Formula & Space group & Case & Method & Remark & Atomic volume [Å^3/atom] & measured \\
\hline
LuAgF4 & R-3m & - & SevenNet-0 (machine-learned potential) & - & 14.7 & - \\
NiAs-type NiTe & #194 & -0.5% biaxial strain in the (0001) plane & DFT (PBEsol) & - & 17.6 & unstrained NiTe (P63/mmc): volume = 18.15 Å³/atom (diffraction) \\
MoW$_2$Si$_6$ & #21 & +1.5% biaxial strain in the (001) plane & DFT (PBEsol) & - & 13.6 & - \\
wurtzite AlN & #186 & - & PET-MAD-S 1.6 (machine-learned potential) & - & 10.4 & volume = 10.43 Å³/atom (diffraction) \\
KTiSSe & Pmm2 & - & DFT-LDA & - & 28.2 & - \\
Zr$_2$SrBaO$_6$ & #38 & -3% biaxial strain in the (010) plane & rigid-ion Morse (force field) & doubtful & 14.0 & - \\
Er3Co6Al2 & Im-3m & - & DFT (PBE) & - & 15.7 & - \\
LiBi & P4/mmm & - & optB88-vdW & - & 24.4 & - \\
MgCdBaTeO$_6$ & #216 & - & SevenNet-0 (machine-learned potential) & - & 13.1 & - \\
GeSb$_2$Se$_2$Te$_2$ & #44 & at 0.5 GPa & SevenNet-l3i5 (machine-learned potential) & - & 29.5 & - \\
ZrHf$_2$Y & #187 & - & DFT (PBEsol) & - & 23.5 & - \\
InLiPCl & #10 & at 3 GPa & DFT (PBEsol) & - & 18.8 & - \\
2H-Si$_{0.5}$Ge$_{0.5}$ & - & - & PET-OMat-S (machine-learned potential) & - & 22.0 & - \\
BiMnO3 & P4mm & at 6 GPa & DFT-LDA & - & 11.2 & - \\
LiBiSbCl & R3m & at 1 GPa & PBE+D3(BJ) & - & 29.9 & - \\
MgPbSSe & R3m & - & SevenNet-0 (machine-learned potential) & - & 23.8 & - \\
HfO$_2$ & #137 & -1.2% uniaxial strain along [001] & AM05 & - & 10.8 & unstrained HfO2 (P21/c): volume = 11.53 Å³/atom (diffraction) \\
HfWO5 & Pm & -0.75% biaxial strain in the (100) plane & SevenNet-0 (machine-learned potential) & - & 14.1 & - \\
AuSn4 & Ccce & - & DFT-LDA & - & 24.2 & AuSn4 (Aea2): volume = 24.84 Å³/atom (diffraction) \\
Cu2O & Pn-3m & - & r2SCAN meta-GGA & - & 12.9 & volume = 12.96 Å³/atom (diffraction) \\
Ge$_2$InSb$_3$Te$_4$Se$_4$ & #8 & - & DFT (PBEsol) & - & 28.1 & - \\
cubic BAs & #216 & - & DFT (PBE) & - & 14.0 & volume = 13.63 Å³/atom (diffraction) \\
SnZrHfSiO$_8$ & #47 & - & DFT (PBEsol) & - & 11.4 & - \\
CaEu & #123 & - & r2SCAN meta-GGA & not the ground state & 43.4 & - \\
D022-TiGa3 & I4/mmm & - & DFT (PBEsol) & - & 15.4 & volume = 15.67 Å³/atom (diffraction) \\
RuTaP$_2$ & #25 & - & DFT (PBE) & - & 14.7 & - \\
AuNi$_7$ & #123 & -3% biaxial strain in the (001) plane & SevenNet-l3i5 (machine-learned potential) & - & 11.5 & - \\
Pt2Si3 & P63/mmc & -2.25% biaxial strain in the (0001) plane & MACE-MPA-0 (machine-learned potential) & - & 15.6 & - \\
SnSrO$_3$ & #148 & - & DFT (PBEsol) & - & 14.7 & SnSrO3 (Pnma): volume = 13.13 Å³/atom (diffraction) \\
fcc Pt & - & - & DFT (PBE) & - & 15.6 & volume = 15.08 Å³/atom (diffraction) \\
ordered W$_{0.5}$Mo$_{0.5}$O$_3$ & #99 & at 1.5 GPa & DFT-LDA & - & 13.5 & - \\
HfAl$_2$MgO$_6$ & #155 & - & DFT (PBE) & - & 9.7 & - \\